Simulation summary

rev-vdW-DF2 run on CuHfTaZr in I4/mmm, #139 finished: electronic density of states near the Fermi level (within about 0.4 eV) = 0.953 states/eV per atom
r2SCAN run on BrF6Rb in R-3m, #166 finished: E_form = -1.6 eV/atom
r2SCAN run on Al2As4BGa in Pm, #6 finished: cell volume per atom = 20 Å^3/atom
PBEsol run on BaCaIr2N2 in P-4m2, #115 (remark: doubtful: two programs disagree under PBEsol) finished: c-axis Drude plasma frequency = 1.563 eV, out-of-plane (c-axis) ρλ product = 89.53 10⁻¹⁶ Ω m²
r2SCAN+D3(BJ) run on Ca2O7P2 in C2/m, #12 finished: cell volume per atom = 13 Å^3/atom [expt.: Ca2O7P2 (P41): volume = 12.27 Å³/atom (diffraction)]
r2SCAN run on TaV2SiC4 in P3m1, at 4.5 GPa finished: lowest q = 0 optical phonon frequency ν_opt (minus sign if imaginary) = 87.73 cm⁻¹
r2SCAN run on Cd3Ir2 in P-3m1, #164 finished: cell volume per atom = 19 Å^3/atom
vdW-DF-cx run on Cu2Te2S in C2/m finished: electronic density of states near the Fermi level (within about 0.2 eV) = 0.470 states/eV per atom
r2SCAN run on Cl6LiNa2Rh in R3, #146 (remark: without LO-TO splitting) finished: highest-frequency Γ mode without LO–TO splitting = 323 cm⁻¹
r2SCAN run on ordered TiSi0.5Sn0.5 in I-4m2, #119 finished: theoretical density = 5.967 g/cc, ⟨d_NN⟩ = 2.755 Å, a = 3.896 Å, lattice parameter c = 8.892 Å, ⟨d⟩ from the Si site to its 12 NNs = 2.889 Å
HSE06 run on CdCu2GeS4 in I-42m, #121 finished: calculated lowest direct bandgap = 1.600 eV [expt.: CdCu2GeS4 (wurtz-stannite, Pmn21): band gap = 2.0 eV (300 K, average or recommended value)]
HSE06 run on AgLuO in P4/nmm, #129 finished: cell volume per atom = 18 Å^3/atom
MS0 run on ordered Mg0.5Hg0.5O in R-3m, #166, P = 12 GPa finished: cell volume per atom = 12 Å^3/atom
rev-vdW-DF2 run on Hf2Se3Te3Ti in P3m1, #156, P = 0.5 GPa finished: cell volume per atom = 27 Å^3/atom
HSE06 run on HfSeTe in F-43m finished: calculated energy band gap = 0.3 eV
LAK run on Sr2CN2BrI in Cm finished: E_form = -1.6 eV/atom